First-principles data

PBEsol gives CoAlCu2 [P4mm] a density of 7.689 g/cm3, an average nearest-neighbor distance of 2.425 Å, a cell length a of 2.903 Å, a lattice parameter c of 5.457 Å and a ⟨dNN⟩ (Al site, 12-fold coordination) of 2.587 Å.
PBE predicts that Na2OsO4 [P-62m] has a ΔHf of -1.36 eV per atom.
PBEsol predicts that rhombohedral Sb [R-3m] (+1% [11-20] uniaxial strain, lateral dimensions fixed) has an average nearest-neighbor distance of 2.922 Å, a shortest Sb–neighbor distance in the first coordination shell of 2.922 Å and a largest Sb–ligand distance in the first coordination shell of 3.306 Å.
PBE predicts that NbMoAl10 [R-3] has a density of states N(E) averaged over approximately EF ± 0.4 eV of 0.222 states/eV per atom.
PET-OMat-S (machine-learned potential) predicts that In2PAs [P-4m2] has a total-energy difference E − E_Cm of 1.72 meV/atom.
HSE06 predicts that HfZr2VN4 [Pmm2] has a largest on-site spin moment of 2.196 μ_B.
HSE06 gives HfZr2TiO8 [I-4] (+2% uniaxial strain parallel to [110]) a computed smallest direct gap of 5.124 eV.
LDA predicts that C54 TiSi2 (-1% uniaxial strain parallel to [010]) has a computed band gap of 0.00 eV. In the lab, unstrained TiSi2 (Fddd) shows a band gap of 0 eV (a metal, no gap).